rev-vdW-DF2 gives TaMoS$_{2}$Se$_{2}$ (space group P3m1, no. 156) a volume of 20.2 Å³/atom.
r2SCAN predicts that In3AlN4 (space group Pm) (-1.5% biaxial strain in the (001) plane) has a mean electron mass of 0.11 m_e.
PBEsol predicts that AlCu (space group P2$_{1}$/m, no. 11) (+1% biaxial strain in the (010) plane) has a longest distance from Al to its first shell of neighbours of 2.968 Å and a strain normal to the (010) plane of -0.826 %.
PBE gives LaInSTe (space group R3m, no. 160) an energy of formation of -1.33 eV/atom.
mBJ predicts that Ba$_{3}$HfSn$_{2}$O$_{9}$ (space group P4/mmm, no. 123) has a hole mass (harmonic mean over directions) of 1.892 m_e.
r2SCAN gives CuAsO (space group Pnma) (remark: doubtful) an energy of formation of -0.47 eV/atom.
GFN1-xTB (tight binding) predicts that Ti$_{4}$CN$_{3}$ (space group C2/m, no. 12) (+2.4% biaxial strain in the (001) plane) has an energy relative to the unstrained cell of 13.87 meV/atom and a mean in-plane stress, positive in tension of 8.917 GPa.
revPBE predicts that a sheet of Ge2SSe (+2.4% biaxial strain in its plane) (remark: doubtful: it relaxed to a cell whose proportions differ from the given one's by over 8%) has an energy relative to the unstrained cell of 4.690 meV/atom and a mean in-plane stress, positive in tension of 0.709 N/m.
r2SCAN gives PbZrSe$_{3}$ (space group P6$_{3}$/mmc, no. 194) a volume of 27.5 Å³/atom.
optB88-vdW gives TiWAs2 (space group Imm2) (+0.5% biaxial strain in the (010) plane) an energy relative to the unstrained cell of 0.573 meV/atom and a mean in-plane stress, positive in tension of 1.141 GPa.
PBE gives Ni2AlFe (space group P4/mmm) a volume of 11.8 Å³/atom.
PBE gives Ba$_{3}$SnTi$_{2}$O$_{9}$ (space group P4/mmm, no. 123) (remark: doubtful) a hole mass (harmonic mean over directions) of 1.201 m_e.
PBE+D3(BJ) gives W2S3Se (space group P-6m2) a theoretical band gap of 0.89 eV.
PET-OMat-S (machine-learned potential) gives In2Ga3Al3N8 (space group Pm) (-1% biaxial strain in the (001) plane) a volume of 12.2 Å³/atom.
WC predicts that ScIn$_{2}$N$_{3}$ (space group P3m1, no. 156) has a mean electron mass of 0.13 m_e.
rev-vdW-DF2 predicts that AuYH$_{4}$ (space group Cmmm, no. 65) has a volume of 10.9 Å³/atom.
r2SCAN gives HfTiZr$_{2}$O$_{8}$ (space group I$\bar{4}$2m, no. 121) (+2.25% biaxial strain in the (001) plane, other dimensions held) a theoretical smallest direct gap of 3.912 eV.
Experiment gives MnTiO3 (R-3) a bulk modulus of 170 GPa. SevenNet-0 (machine-learned potential) predicts that ilmenite-type manganese metatitanate has a bulk modulus of 148 GPa.
PBEsol predicts that GeSi$_{3}$ (space group Pmm2, no. 25) (at 3 GPa) has a volume of 20.1 Å³/atom.
optB88-vdW gives AlGa2N3 (space group Fmm2) an energy of formation of -0.70 eV/atom.
Experimentally, GeO2 (P3221) has a volume of 13.53 Å³/atom (diffraction). rigid-ion Morse (force field) predicts that α-quartz germanium(IV) oxide (space group P3$_{2}$21, no. 154) has a volume of 16.6 Å³/atom.
PBE gives FeNiO$_{2}$ (space group P4/mmm, no. 123) (remark: without LO-TO splitting) a top optical phonon of 405 cm-1.
PBEsol predicts that RbSbP$_{2}$ (space group Fd$\bar{3}$m, no. 227) has an energy of formation of 0.61 eV/atom.
Stillinger-Weber (force field) gives Zn$_{2}$SSe (space group P3m1, no. 156) (+1.2% biaxial strain in the (0001) plane) a volume of 21.7 Å³/atom.
PBE predicts that TaNbCo4 (space group F-43m) (-0.8% uniaxial strain along [001]) has a volume of 12.6 Å³/atom.
PBE predicts that Zr5C2N3 (space group C2/m) (+1.8% shear strain between [010] and [100]) has a density of states within about 0.2 eV of the Fermi level of 0.253 states/eV per atom, an energy relative to the unstrained cell of 2.362 meV/atom and a shear stress of 3.358 GPa.
PBE gives KBa$_{4}$Sb$_{3}$O (space group I4/mcm, no. 140) a shear modulus (Hill average) of 16.48 GPa, a Young's modulus (Hill average) of 40.55 GPa, an elastic constant C11 of 47.55 GPa, an elastic constant C12 of 10.73 GPa and an elastic constant C13 of 15.47 GPa.
PBE gives Ta$_{2}$PtCu (space group P4/mmm, no. 123) (remark: doubtful) a mean Fermi velocity of 3.665 10⁵ m/s.
rSCAN gives ZrSnO4 (space group Pnc2) (on the lattice of TiSnO4) a theoretical smallest direct gap of 4.430 eV.
PBEsol predicts that CoCu (space group P6$_{3}$/mmc, no. 194) (-0.8% uniaxial strain along [1-100]) has a density of states within about 0.2 eV of the Fermi level of 1.048 states/eV per atom, a mean Fermi velocity of 3.095 10⁵ m/s, a spin polarisation near the Fermi level of -66.51 %, a largest spin moment on one atom of 1.526 μB, an energy relative to the unstrained cell of 0.543 meV/atom and a uniaxial stress, positive in tension of -1.938 GPa.
PBE gives FePt$_{2}$In (space group P4/mmm, no. 123) an energy of formation of -0.24 eV/atom.
PBE predicts that RuCoNi2B4 (space group Pm) has a density of 7.857 g/cm³, a mean distance to the nearest neighbour of 1.974 Å, a lattice constant a of 4.029 Å, a lattice constant b of 3.045 Å, a lattice constant c of 5.524 Å and a β of the conventional cell of 91.27 °.